First-principles data

- TiMoN2 [R-3m]: PBE average volume per atom 9.8 Å3/atom
- WTiO4 [Cmmm]: revPBE average volume per atom 11.2 Å3/atom
- PtTe2 [P-3m1], +1% uniaxial strain along [0001]: r2SCAN+D3(BJ) average volume per atom 24.9 Å3/atom; vs measured: unstrained PtTe2 (P-3m1): volume = 24.43 Å³/atom (diffraction)
- KZnAs [F-43m]: PBEsol (remark: doubtful: the cell is unstable against strain in DFT) C11 70.21 GPa, C12 16.03 GPa, C44 -21.06 GPa
- titanium mononitride (TiN) [P6_3/mmc], with the lattice vectors of HfN: PBE (remark: doubtful) Fermi velocity averaged over the Fermi surface 2.860 10⁵ m/s
- ZrNbO4 [C2/m]: r²SCAN heat of formation -3.18 eV/atom
- delta′-NbN [P63/mmc]: PBE density of states within about 0.2 eV of the Fermi energy 0.302 states/eV per atom, Fermi velocity averaged over the Fermi surface 4.321 10⁵ m/s
- ordered Ga0.5Al0.5P [P3m1], with the lattice vectors of GaAlAs2: PBEsol C33 126.8 GPa, C44 37.70 GPa
- titanium orthosilicate (TiSiO4) [C2]: r²SCAN calculated E_gap 4.13 eV
- SrMn2O4 [Pnma]: PBE+U average volume per atom 11.9 Å3/atom
- monoclinic ZrO2 [P21/c], -1.5% biaxial strain in the (010) plane: PBE average volume per atom 11.8 Å3/atom; vs measured: unstrained ZrO2 (P21/c): volume = 11.88 Å³/atom (diffraction)
- TiHf2NbO8 [P2]: PBE largest local spin magnetic moment μ_spin 0.351 μ_B
- cubic SrF2 [Fm-3m]: HSE06 calculated E_g (direct) 8.972 eV
- ordered W0.5Mo0.5O3 [Pmma]: HSE06 calculated E_g (direct) 1.205 eV
- ordered Ge2.5Si0.5N4 [R-3m]: WC calculated E_g (direct) 2.132 eV
- GeSn2N4 [P2_1/m]: PBEsol (remark: without LO-TO splitting) highest phonon wavenumber at q = 0 (without LO–TO splitting) 834 cm-1